Computed values

* CuSe in P-3m1, #164, start: r²SCAN: G0W0@r2SCAN lifetime of electrons at 2 eV by G0W0 5.6 fs, inelastic mean free path of electrons at 2 eV by G0W0 1.1 nm, lifetime of holes at 2 eV by G0W0 2.3 fs, inelastic mean free path of holes at 2 eV by G0W0 0.3 nm, inelastic mean free path of electrons at 5 eV by G0W0 1.9 nm
* CaCo2O4 in P21/m: r2SCAN+rVV10 theoretical least direct gap 1.82 eV
* LiNiCr(PO4)2 in Cm: r2SCAN+U formation energy -2.35 eV per atom
* La9Ce3N13 in R3, #146: DFT (r2SCAN) density 6.63 g/cm³, energy above competing phases 42 meV/atom, cohesive energy 5.89 eV/atom
* Cu2CdSiSe3S in Cm, #8: DFT (r2SCAN) bulk modulus 70 GPa
* Ba3SnTe4 in Pmm2, #25: DFT (r2SCAN) formation energy -1.62 eV per atom
* K3VO4 in Pnma: r2SCAN+U volume 18.1 Å³ per atom [experiment: K3VO4 (I-42m): volume = 17.82 Å³/atom (diffraction)]
* CdTi2O5(001) surface in Cmcm, #63: DFT (r2SCAN) surface energy 0.72 J/m²
* HfSi2O6 in C2/c, #15: DFT (r2SCAN) electronic permittivity 2.93, lowest optical vibration at Γ 95 cm⁻¹, highest vibration at Γ, with the longitudinal shift 1195 cm⁻¹
* SiTe in C2/m, #12: r2SCAN+rVV10 density 4.16 g/cm³, energy above competing phases 118 meV/atom, cohesive energy 3.62 eV/atom, states at Fermi level 0.11 per eV per atom
* ScI3 in R-3c, #167: hybrid DFT (HSE06) theoretical least direct gap 2.54 eV
* ZnAl2SnP4 in I-42m, #121: DFT (r2SCAN) formation energy -0.51 eV per atom
* CdZnSb4 in P41, #76, temperature: 600, bands: hse06, carriers: electrons, doping: 19: strained cells' stresses (r2SCAN) longitudinal modulus, as AMSET was given it 68 GPa
* Cu10Mn3S8 in Cc, #9: DFT (r2SCAN) density 5.06 g/cm³, energy above competing phases 30 meV/atom, cohesive energy 3.89 eV/atom
* Ca2Pd6C in Fm-3m, #225: DFT (r2SCAN) phonon-limited resistivity at 300 K along the best direction in r2SCAN 31.17 μΩ cm, ratio of the highest to the lowest resistivity by direction in r2SCAN 1.00, phonon-limited resistivity at 77 K by Ziman's formula in r2SCAN 5.17 μΩ cm, rise of the phonon-limited resistivity with temperature at 300 K in r2SCAN 0.384 % per K, Drude lifetime of the electrons at 300 K in r2SCAN 56.7 fs, plasma energy in r2SCAN 1.66 eV
* OsGa2 in I4/mmm, #139: DFT (r2SCAN) volume 14.1 Å³ per atom